Calculations on Pb₂FeMoO₆ (space group I4/m) with r²SCAN yield a magnetic moment of 0.40 Bohr magnetons per atom.
Calculations on PtVGeSi (space group P4mm) (using the PtNiGeSi cell parameters) with r²SCAN yield a mean nearest-neighbor separation of 2.396 Å and an avg. NN distance at the V site (6 neighbors) of 2.522 Å.
With mBJ, we obtain for Ta2O5 (space group Pbam) (+2% uniaxial strain along [100], other dimensions held) (remark: doubtful) a harmonic average of the effective mass of holes over crystal directions of 5.334 m₀.
With mBEEF, we obtain for SrAg₂GeO₄ (space group I222) an E_form of -1.60 eV per atom.
Calculations on CrFe2AuN (space group P4/mmm) with PET-OMat-S (machine-learned potential) yield an elastic stiffness constant C44 of 70.48 GPa, an isotropic Poisson ratio (VRH) of 0.145, a polycrystalline longitudinal sound velocity of 4.043 km s⁻¹, a transverse sound velocity vt of the polycrystalline aggregate of 2.605 km s⁻¹ and a ΘD (elastic) of 375.3 K.
Calculations on TlHgSbBr₆ (space group P312) with PET-OMAD-S (machine-learned potential) yield an E_form of -0.71 eV per atom.
With HSE, we obtain for tetragonal scheelite bismuth vanadate (+0.8% biaxial strain parallel to (001)) a lattice constant a of 5.150 Å, a c lattice constant of 11.53 Å, a mass per unit volume of 7.032 g/cm3, a mean nearest-neighbor separation of 1.836 Å, a shortest O nearest-neighbour distance of 1.712 Å and a longest O–neighbour distance in the first coordination sphere of 1.712 Å. As measured, unstrained BiVO4 (pucherite, Pbcn) has a density of 6.69 g/cm³. As measured, unstrained BiVO4 (tetragonal scheelite type, I41/a) has a = 5.147, c = 11.722 Å.
With GGA-PBEsol, we obtain for FeCoAl₂ (space group P4/mmm) an E_form of -0.49 eV per atom.
With GGA-PBEsol, we obtain for K₂PdH₆ (space group Fm3̄m) an isotropic Poisson ratio (VRH) of 0.269, a polycrystalline longitudinal sound velocity of 3.467 km s⁻¹, a transverse sound velocity vt of the polycrystalline aggregate of 1.950 km s⁻¹ and a ΘD (elastic) of 264.0 K.
Calculations on C₆H₈O₄ (space group P1) (+2.4% biaxial strain parallel to (010)) with rVV10 (remark: doubtful) yield an electron band mass of 2.94 m₀.
Calculations on Pb2SSe (space group P4/mmm) with DFT-LDA yield an average volume per atom of 25.8 Å3/atom.
Calculations on NbRh₄Al (space group F4̄3m) (using the NbCo₄Al cell parameters) with HSE yield an isotropic Poisson ratio (VRH) of 0.367, a polycrystalline longitudinal sound velocity of 8.533 km s⁻¹, a transverse sound velocity vt of the polycrystalline aggregate of 3.915 km s⁻¹ and a ΘD (elastic) of 578.5 K.
With PET-MAD-S 1.6 (machine-learned potential), we obtain for Pd₂Pt₆Si (space group Immm) (uniaxially strained by -1.5% along [010]) an average volume per atom of 14.9 Å3/atom.
With PBEsol+DMFT, we obtain for Mn₄FeGa (space group C2/m) a long-time d-shell moment in the paramagnet (maximum over sites) of 1.518 μ_B, a largest instantaneous d-shell moment m_inst of 2.487 μ_B and a quasi-particle mass in units of the bare band mass of 2.863.
With r²SCAN+D3(BJ), we obtain for WO2 (space group I41/amd) an average volume per atom of 10.7 Å3/atom. Experimentally, WO2 (P21/c) has a volume of 11.09 Å³/atom (diffraction).
Calculations on kyanite (Al2SiO5) (space group P-1) (+3% uniaxial strain along [010]) with evGW0@r²SCAN yield a calculated direct band gap of 8.960 eV. In the lab, unstrained Al2SiO5 (kyanite, P-1) shows a band gap of 9.4 eV (300 K, normal-incidence specular reflectance).
Calculations on hcp niobium (space group P6₃/mmc) with DFT-LDA yield an average DOS within approximately ±0.2 eV of the Fermi level of 1.329 states/eV per atom, a mean magnitude of the group velocity on the Fermi surface of 5.075 10⁵ m/s and an energy relative to bcc of 326.7 meV/atom.
Calculations on Ti₂Ta₃Nb₃ (space group Immm) with r²SCAN yield an E_form of 0.03 eV per atom.
With r²SCAN, we obtain for Zr4RuN4 (space group I4/m) an average volume per atom of 12.8 Å3/atom.
With DD-RSH-CAM+SOC, we obtain for Sn₄Se₅S₃ (space group Pm) a calculated direct band gap of 1.496 eV.
Calculations on RbTlZn₂Sb₂ (space group P3̄m1) with WC (remark: doubtful: the gap is so narrow that the bands may be inverted) yield an electron band mass of 0.04 m₀.
With AM05, we obtain for Li₃NbS₂Se₂ (space group Cc) (remark: doubtful: it includes the strain energy of another functional's geometry) an E_form of -1.04 eV per atom.
With SevenNet-0 (machine-learned potential), we obtain for TaNb₄MoC₃ (space group Cm) a Voigt–Reuss–Hill shear modulus of 64.18 GPa, a modulus of elasticity (Hill average) of 175.9 GPa, an isotropic Poisson ratio (VRH) of 0.371, a polycrystalline longitudinal sound velocity of 5.896 km s⁻¹, a transverse sound velocity vt of the polycrystalline aggregate of 2.673 km s⁻¹ and a ΘD (elastic) of 371.7 K.
With GGA-PBEsol, we obtain for Ru₆CoNi₃ (space group P4mm) (under biaxial strain of -3.6% in the (001) plane, other dimensions fixed) an average DOS within approximately ±0.2 eV of the Fermi level of 1.239 states/eV per atom, a DOS spin polarization near EF of -2.92 %, an E(ε) − E(0) of 75.19 meV/atom and a mean in-plane normal stress in the tension-positive convention of -29.87 GPa.